DFT results

Crystal, Symmetry, System, Functional, Remark, Result, experimental value
K1 Mg4 P3, No. 123, -, AM05, -, incompressibility 29 GPa, -
plumbic chloride, No. 121, 3 GPa, PBEsol+D3(BJ), without LO-TO splitting, highest phonon wavenumber at q = 0 (without LO–TO splitting) 337 cm⁻¹, -
cubic antiperovskite Ca3NBi, -, 2 GPa, PBEsol, without LO-TO splitting, highest phonon wavenumber at q = 0 (without LO–TO splitting) 318 cm⁻¹, -
Au1 Ni1 O2, No. 166, -, r2SCAN, -, D(E) averaged from about 0.2 eV below to about 0.2 eV above E_F 0.447 states/eV per atom; Fermi-surface average of v_F 3.063 10⁵ m/s; spin polarization around the Fermi energy 75.33 %; largest single-site spin moment (m_max) 1.148 μB, -
Ag1 Cu2 Mg3, No. 123, -, HSE06, -, E_f -0.14 eV/atom, -
L10 PdCu, No. 123, -, RPA@r²SCAN, -, E_f -0.16 eV/atom, PdCu (Pm-3m): formation enthalpy -25.3 kJ/mol
Ir7Ru, P-6m2, -, r2SCAN, -, polycrystalline P-wave velocity 5.252 km s⁻¹; v_t (polycrystal) 2.724 km s⁻¹; Debye temperature from elastic constants 374.5 K, -
Au6 Li1 Pd1, No. 139, -, PBEsol, -, incompressibility 152 GPa, -
Co1 Fe1 Rh1 Si1, No. 216, -, r2SCAN, -, minimum optical phonon frequency ω_min at the Γ point (imaginary modes negative) 218.4 cm⁻¹, -
Cr2 Ti1, No. 227, under biaxial strain of -3% in the (001) plane, r2SCAN, -, minimum optical phonon frequency ω_min at the Γ point (imaginary modes negative) 231.5 cm⁻¹, -
AgCu5, P-62m, -, LDA, -, atomic volume 11.8 Å³ per atom, -
Al1 Ba1 O1 Sr2, No. 123, -, optB86b-vdW, -, atomic volume 28.6 Å³ per atom, -